* MgLaNi₄ [F4̄3m, no. 216]: DFT-LDA volume 14.0 Å³ per atom
* BaGaAlSe₄ [P4/nbm, no. 125], +1.5% biaxial strain in the (001) plane, other dimensions held: rVV10 (remark: without LO-TO splitting) highest zone-center phonon frequency 367 cm⁻¹
* cotunnite-type calcium chloride [Pnma, no. 62]: r²SCAN formation energy -2.69 eV per atom [expt.: CaCl2 (Pnnm): formation enthalpy -190 kcal/mol, or -2.746 eV/atom]
* MgAu₃ [I4/mmm, no. 139], on the lattice of TiAu3: r²SCAN resistivity from phonons at 300 K (in the basal plane) 5.960 μΩ cm, resistivity from phonons at 300 K (along c) 5.260 μΩ cm, electron-phonon coupling constant λ 0.344, electrons' mean free path at 300 K 16.18 nm
* KHgInBr6 [P312]: PET-OMat-S+D3(BJ) (machine-learned potential) bulk modulus 17 GPa
* Ca₂HgF₆ [Immm, no. 71]: r2SCAN+D3(BJ)-ATM volume 13.6 Å³ per atom
* CsNaHgSe₂ [I4̄m2, no. 119], on the lattice of CsNaHgTe2: mBJ calculated smallest direct gap 1.353 eV
* CsAuHgTe₂ [Cmme, no. 67]: r²SCAN lattice constant a 7.189 Å, lattice constant b 14.71 Å, lattice constant c 7.181 Å, density 6.871 g/cm³, mean distance to the nearest neighbour 2.937 Å, mean distance from Hg to its 4 nearest neighbours 2.895 Å
* As5AlN3P3 [P3m1]: DFT-LDA (remark: doubtful: it includes the strain energy of another functional's geometry) formation energy 0.33 eV per atom
* LaIrSn3 [I4mm]: revTPSS density of states within about 0.2 eV of the Fermi level 0.344 states/eV per atom
* BaSnO3 [Pnma]: GGA-PBEsol volume 18.0 Å³ per atom [expt.: BaSnO3 (Pm-3m): volume 13.87 Å³/atom (diffraction)]
* thorium nitride fluoride [R3̄m, no. 166], +0.75% biaxial strain in the (0001) plane: r²SCAN calculated band gap 2.59 eV [expt.: unstrained ThNF (R-3m): band gap 3.0 eV (approximate experimental value)]
* Pt2AuCu5 [I4/mmm]: GGA-PBEsol lowest optical phonon at the zone centre (negative if imaginary) 26.46 cm⁻¹, resistivity from phonons at 300 K (in the basal plane) 3.350 μΩ cm, resistivity from phonons at 300 K (along c) 2.927 μΩ cm, electron-phonon coupling constant λ 0.114, electrons' mean free path at 300 K 33.81 nm
* Zr₂SnPtSe₈ [P3m1, no. 156]: r2SCAN+D3(BJ) formation energy -1.01 eV per atom
* LaInAlGe2 [P3m1], on the lattice of SrInAlGe2: HSE calculated band gap 0.00 eV
* PtRuNi₂Si₂ [P4mm, no. 99]: PET-OMat-S (machine-learned potential) bulk modulus 214 GPa
* AuCu₅Sn₂ [I4/mmm, no. 139]: r2SCAN+SOC density of states within about 0.2 eV of the Fermi level 0.294 states/eV per atom
* CaCdH₂O₂F₂ [Pm, no. 6]: GGA-PBEsol mean electron effective mass 0.48 electron masses
* Ta2VFeCo2 [C2/m]: r2SCAN+rVV10 calculated band gap 0.00 eV
* Cu₂MgGeSe₄ [I4̄2m, no. 121]: OFR2 volume 22.2 Å³ per atom
* Sb₂SO₆ [C2/c, no. 15]: r2SCAN+D3(BJ) lowest optical phonon at the zone centre (negative if imaginary) 51.61 cm⁻¹, mean electronic relative permittivity 4.056, long-wavelength refractive index (mean over directions) 2.014
* L21 MnPd₂Sn: r²SCAN lattice constant a 6.390 Å, density 9.837 g/cm³, mean distance to the nearest neighbour 2.767 Å [expt.: a = 6.38 Å (L21, 298 K)]
* WRh [Pmma, no. 51]: r²SCAN density of states within about 0.2 eV of the Fermi level 0.722 states/eV per atom, mean Fermi velocity 5.163 10⁵ m/s, Drude plasma energy (mean over directions) 6.797 eV, resistivity times mean free path, ρλ (mean over directions) 6.790 10⁻¹⁶ Ω m²
* ordered Cd₀.₇₅Zn₀.₂₅S₀.₅Te₀.₅ [R3m, no. 160]: GGA-PBEsol volume 27.7 Å³ per atom
* orthorhombic copper germanate [Pmma, no. 51], -0.5% biaxial strain in the (001) plane: HSE06+D3(BJ) (remark: not the ground state) net magnetic moment 0.20 μB per atom
* anticotunnite lithium oxide, +2.4% biaxial strain in the (001) plane, other dimensions held: r²SCAN calculated band gap 6.18 eV [expt.: unstrained Li2O (Fm-3m): band gap 8.0 eV (single crystal)]
* gallium antimonide [R3̄m, no. 166], +1% uniaxial strain along [0001]: HSE calculated smallest direct gap 0.596 eV [expt.: unstrained GaSb (F-43m): band gap 0.67 eV (298 K)]
* CaAg2Te2 [P-3m1]: r²SCAN mean electron effective mass 0.15 electron masses
* alpha-bismuth ferrite, -0.5% uniaxial strain along [0001]: HSE (remark: without LO-TO splitting) highest zone-center phonon frequency 675 cm⁻¹ [expt.: unstrained BiFeO3 (R3c): highest zone-centre phonon 598.84 cm⁻¹ (E mode, highest Raman-active mode)]
* ZnIn₃AsTe₄ [P1, no. 1]: PET-OMat-S+D3(BJ) (machine-learned potential) (remark: without LO-TO splitting) highest zone-center phonon frequency 221 cm⁻¹
* ordered Si₀.₅Ge₀.₁₂₅Sn₀.₃₇₅ [Cm, no. 8], -2% uniaxial strain along [100]: SevenNet-l3i5 (machine-learned potential) (remark: without LO-TO splitting) highest zone-center phonon frequency 421 cm⁻¹
* antiperovskite Sc₃InN [Pm3̄m, no. 221], -1.2% uniaxial strain along [110]: optB88-vdW (remark: without LO-TO splitting) highest zone-center phonon frequency 480 cm⁻¹